Simulation summary

- Ni4B3 (C2/c), (11-2) surface, no spin: r2SCAN vacuum work function 4.95 eV
- Cd2Nb2O7 (Ima2): PBEsol ρ 6.21 g/cm^3, decomposition energy (negative if stable) 12 meV per atom; vs expt.: Cd2Nb2O7 (cubic, Fd-3m): density = 6.2 g/cm³
- LiSrCu (C2/m, monoclinic): r2SCAN average volume per atom 26.9 Å³/atom
- Rh6Pt3Sn (R-3m, rhombohedral), (0001) surface, sites: 2: RPA, on RPBE's structures ΔE_ads of CO at the RPA level -0.83 eV
- ZrSn3O8 (P-421m, tetragonal): r2SCAN shear modulus μ 97 GPa, Young's modulus 252 GPa
- LiSc2Zr3Ni4CuPb2Sn3 (I-4m2, tetragonal): r2SCAN+rVV10 ρ 8.08 g/cm^3, energy of cohesion 4.90 eV per atom
- B2 YCu: r2SCAN E_form -0.22 eV per atom; vs expt.: formation enthalpy = -39 kJ/mol
- Zr2Ni12P7 (P-6, hexagonal): r2SCAN B0 207 GPa
- Ti2FeCo3Ge2 (Pn-3m, cubic), neutral Fe vacancy: r2SCAN net moment change per monovacancy (ΔM_vac) -1.88 μ_B
- Ta3WNi2 (Fmm2, orthorhombic), (012) surface, non-spin-polarized: r2SCAN surface energy per unit area 3.10 J/m2
- Mg12Zn3TcTe16 (I-43m, cubic): r2SCAN+rVV10 B0 41 GPa
- KBe6I13 (R-3, rhombohedral): r2SCAN+rVV10 magnetic moment per atom 0.00 μB/atom